Computed values

Within PET-OMat-S (machine-learned potential), Li₂InSb in P4/mmm (+0.8% biaxial strain in the (001) plane) is found to have a mean atomic volume of 20.7 Å^3/atom.
Within PBE+D3(BJ), ordered GaTe₀.₅Se₀.₅ in R3m is found to have a mean atomic volume of 27.3 Å^3/atom.
Within PBE+D3(BJ), Ta₂WMoSe₈ in P3m1 (+1.5% uniaxial strain along [11-20]) is found to have a theoretical bandgap of 0.00 eV.
Within SevenNet-l3i5 (machine-learned potential), KBe2BO3F2 in R32 is found to have a mean atomic volume of 12.4 Å^3/atom. When it is measured, the volume is 11.78 Å³/atom (diffraction).
La₂AgZnSb₄ in P4̄m2 (-3% biaxial strain in the (001) plane) was studied in RPBE, where its DOS within ~0.2 eV of E_F equals 0.234 states/eV per atom, its energy relative to the unstrained structure equals 16.37 meV per atom and its average of the two in-plane principal stresses (tension taken as positive) equals -3.271 GPa.
Hf2Ge in I4/mcm was studied in optB88-vdW, where its DOS within ~0.2 eV of E_F equals 0.398 states/eV per atom.
Au₂Cu₂In₃Sn in Pmm2 (-2% biaxial strain in the (010) plane) was studied in DFT (PBE) (remark: doubtful), where its DOS within ~0.2 eV of E_F equals 0.344 states/eV per atom and its energy relative to the unstrained structure equals 0.983 meV per atom.
SnSc2Te4 in I-4m2 was studied in DFT (r2SCAN), where its theoretical E_g (direct) equals 0.694 eV.
Within DFT (PBEsol), HfSi5N8 in I-4 is found to have a ρ_calc of 4.892 g/cm^3, a mean distance to the closest neighbouring atom of 1.757 Å, a cell parameter a of 6.664 Å, a lattice parameter c of 6.589 Å and an avg. NN distance at the Hf site (4 neighbors) of 1.980 Å.
bronze-phase TiO₂ (+2.4% biaxial strain in the (001) plane) was studied in PBE0, where its theoretical bandgap equals 5.04 eV. Experiment gives TiO2 (TiO2 (B), C2/m) a band gap of 3.0 eV (n-type).
Mg₃Cu₄O₇ in R3m was studied in MACE-MPA-0 (machine-learned potential), where its mean atomic volume equals 11.9 Å^3/atom.
ScGe₂SbTe₅ in P3m1 (-2% biaxial strain in the (0001) plane) was studied in DFT (LDA), where its mean atomic volume equals 26.9 Å^3/atom.